compound & symmetry & case & method & remark & E_vac − E_CBM [eV] & lab value \\
\hline
(11-20)-oriented rhombohedral Ga3AlP3As surface & R3m & t_film = 7.8 Å & GGA-PBEsol & - & 4.3 & - \\
(010)-oriented diaspore-type HGaO2 surface & - & t_film = 4.5 Å & GGA-PBEsol & - & 5.7 & - \\
rhombohedral magnesium cadmium zinc sulfide (MgCdZn3S5) & R3m & (11-20) face, t_film = 7.7 Å & LDA & - & 3.9 & - \\
monoclinic magnesium cadmium chloride (MgCdCl4) & C2/m & nanosheet, number of layers: 2 & PBEsol+D3 & - & 3.7 & - \\
(11-20)-oriented rhombohedral BAlAsSb surface & R3m & t_film = 5.8 Å & GGA-PBEsol & - & 4.2 & - \\
(10-10)-oriented wurtzite GaN surface & P63mc & t_film = 5.5 Å & HSE06@PBE & - & 3.5 & electron affinity 4.06 eV ((10-10) face, scanning tunnelling spectroscopy in vacuum) \\
In2AlPAs2 & P3m1 & (11-20) surface, 8.4 Å film & HSEsol & - & 3.8 & - \\
trigonal HfSSe & P3m1 & nanosheet, number of layers: 3 & HSE06@PBE & doubtful: the k-mesh, or the interpolation on it, may be too coarse & 4.7 & - \\
(001)-oriented rock-salt NaCl surface & Fm-3m & t_film = 8.4 Å & SCAN & - & 1.2 & NaCl (Fm-3m): electron affinity 0.5 eV \\
orthorhombic tungsten molybdenum oxide (WMoO6) & Pmn21 & nanosheet, 1 ML & GGA-PBE & doubtful & 7.7 & - \\
hexagonal indium telluride (InTe) & P63/mmc & nanosheet, number of layers: 3 & HSE06@PBE & - & 4.0 & - \\
rhombohedral bismuth gallium oxide (BiGaO3) & R3c & (11-20) face, t_film = 8.3 Å & PBEsol+D3 & - & 4.1 & - \\
N-melilite (Y2Si3N4O3) & - & (100) face, t_film = 3.8 Å & LAK & - & 2.3 & - \\
(100)-oriented orthorhombic Ga5P2As3 surface & Imm2 & t_film = 3.9 Å & PBEsol+D3 & doubtful: the k-points may have missed a band edge, or a crossing of bands & 3.7 & - \\
rhombohedral gallium sulfide (GaS) & R-3m & nanosheet, number of layers: 2 & r2SCAN+D3(BJ) & - & 3.7 & - \\
metacinnabar (HgS) & - & (110) face, t_film = 14.6 Å & GGA-PBEsol & - & 5.2 & - \\
(11-20)-oriented CuPt-type InAlP2 surface & - & t_film = 6.0 Å & GGA-PBEsol & - & 4.9 & - \\
(110)-oriented tetragonal LaVO4 surface & - & t_film = 5.3 Å & HSE & - & 3.3 & - \\
2H-SnS2 & - & nanosheet, number of layers: 2 & PBE0@PBE & - & 4.6 & SnS2 (P-3m1): electron affinity 4.2 eV \\
BaCaF4 & R-3m & (11-20) surface, 8.4 Å film & PBE+D3(BJ) & - & 0.9 & - \\
manganese zinc chloride (MnZnCl4) & - & nanosheet & GGA-PBEsol & - & 4.6 & - \\
hexagonal BP & P63/mmc & nanosheet, number of layers: 3 & r²SCAN & - & 4.9 & - \\
(11-20)-oriented rhombohedral Zn2STe surface & R3m & t_film = 4.0 Å & HSE06@PBE & - & 2.8 & - \\
monoclinic PtSSe & C2/m & nanosheet, number of layers: 3 & rev-vdW-DF2 & - & 5.0 & - \\
GaP & - & (110) film, about 10 Å thick, with As for the outermost P & PBE0@PBE & - & 3.7 & - \\
monoclinic Ge5SiP6 & Cm & nanosheet, 1 ML & PBE0@PBE & - & 3.3 & - \\
monoclinic Hf2Sn2S3Se5 & Cm & nanosheet, number of layers: 2 & rev-vdW-DF2 & doubtful & 5.3 & - \\
4H-CdI2 & P63mc & sheet, 3 layers & r2SCAN+rVV10 & - & 3.9 & - \\
(10-10)-oriented wurtzite InP surface & - & t_film = 7.2 Å & r²SCAN & - & 3.8 & InP (F-43m): electron affinity 4.4 eV (300 K) \\
(110)-oriented tetragonal SnSiGe2 surface & I-42d & H-passivated thin film, t = 6.3 Å & GGA-PBE & - & 3.5 & - \\
(110)-oriented tetragonal CuPN2 surface & I-42d & t_film = 4.6 Å & LDA & - & 4.4 & - \\
GaAlSb2 & P3m1 & (11-20) surface, 4.3 Å film & HSE06@PBE & - & 3.6 & - \\